Simulation summary

Task: estimate the r2SCAN+D4 result for HP-bismuth trioxide (P31c, #159).
Answer: calculated electronic band gap 2.09 eV
Measurements on Bi2O3 (phase not stated) find a band gap of 2.8 eV (n-type electrode).

Task: estimate the HSEsol result for LaHSe (P6₃/mmc, #194).
Answer: calculated electronic band gap 2.78 eV

Q: What does DFT-HSE06 give for Sn₂AlPO₆ (P-31c, #163)?
A: The calculated electronic band gap is 2.07 eV.

Q: What does DFT-HSE06 give for PbF₄ (lead tetrafluoride) (I4/mmm, #139)?
A: The calculated electronic band gap is 3.81 eV.

Q: What does DFT-HSE06 give for Ba₄Sb₂O (I4mm, #107)?
A: The calculated electronic band gap is 1.17 eV.

Q: What does DFT-r2SCAN give for B2 ScRu (Pm-3m)?
A: The calculated electronic band gap is 0.00 eV.

Task: estimate the DFT-PBE result for Rh₃EuB₂ (P6/mmm, #191).
Answer: calculated electronic band gap 0.00 eV

Q: What does r2SCAN+rVV10 give for HfGeTe₄ (Cmc2₁, #36)?
A: The calculated electronic band gap is 0.49 eV.
Measurements on HfGeTe4 (Cmc21) find a band gap of 0.6 eV (UV-vis-NIR absorption).

Q: What does HSE06+D3 give for HfGeBr₆ (R-3, #148)?
A: The calculated electronic band gap is 2.77 eV.

Task: estimate the DFT-HSE06 result for HfCuNS (P4/nmm, #129).
Answer: calculated electronic band gap 1.85 eV

Task: estimate the DD-r2SCANH with spin-orbit coupling result for NaLaS2 (R-3m).
Answer: calculated electronic band gap 4.03 eV

Q: What does r2SCAN+D4 give for P₂Te₃ (Cm, #8)?
A: The calculated electronic band gap is 0.65 eV.

Task: estimate the DD-r2SCANH result for BN (boron nitride) (R3m, #160).
Answer: calculated electronic band gap 8.03 eV
Experimentally, BN (hexagonal, P63/mmc) has a band gap of 5.96 eV (indirect).

Q: What does DFT-HSE06 give for LaMg2H7 (P41212)?
A: The calculated electronic band gap is 2.25 eV.

Q: What does HSEsol give for Sr₄NaO₄F (I4/m, #87)?
A: The calculated electronic band gap is 5.04 eV.

Q: What does DFT-HSE06 give for double perovskite Ba₂NaIO₆?
A: The calculated electronic band gap is 4.39 eV.

Q: What does DFT-HSE06 give for KNaTe (P63/mmc)?
A: The calculated electronic band gap is 2.45 eV.

Q: What does r2SCAN+D4 give for P₁₄S₆ (Cm, #8)?
A: The calculated electronic band gap is 1.93 eV.

Q: What does DFT-HSE06 give for MgK₂SiS₄ (P2₁, #4)?
A: The calculated electronic band gap is 4.73 eV.

Q: What does DFT-HSE06 give for PtMgCsF₅ (Imma, #74)?
A: The calculated electronic band gap is 3.07 eV.

Task: estimate the HSE06+D3 result for TiSCl (Pmmn).
Answer: calculated electronic band gap 1.29 eV

Q: What does HSEsol give for WI₂Cl₄ (Cm, #8)?
A: The calculated electronic band gap is 1.14 eV.

Task: estimate the DFT-PBE result for HfSeS (P3m1, #156).
Answer: calculated electronic band gap 0.78 eV

Q: What does DFT-HSE06 give for AgAlAsCl7 (P63mc)?
A: The calculated electronic band gap is 3.99 eV.

Q: What does DFT-r2SCAN give for Fe₂Zn₂K₃S₆ (C2/m, #12)?
A: The calculated electronic band gap is 1.28 eV.

Task: estimate the DFT-HSE06 result for Mg2AsN3 (Cmc21).
Answer: calculated electronic band gap 4.10 eV

Task: estimate the r2SCANh result for NaLa2SbO6 (R-3).
Answer: calculated electronic band gap 5.72 eV

Task: estimate the DFT-r2SCAN result for TaOsNa₂O₆ (C2/m, #12).
Answer: calculated electronic band gap 0.00 eV

Task: estimate the DFT-HSE06 result for ZnCl₂ (zinc dichloride) (I4₁/amd, #141).
Answer: calculated electronic band gap 5.14 eV

Q: What does DFT-HSE06 give for laurionite-type barium hydroxide chloride?
A: The calculated electronic band gap is 6.65 eV.

Task: estimate the r2SCAN+rVV10 result for SrSe11O23 (P1).
Answer: calculated electronic band gap 3.54 eV

Q: What does DFT-HSE06 give for ordered CuTa₀.₅Nb₀.₅Se₂ (P3m1, #156)?
A: The calculated electronic band gap is 0.24 eV.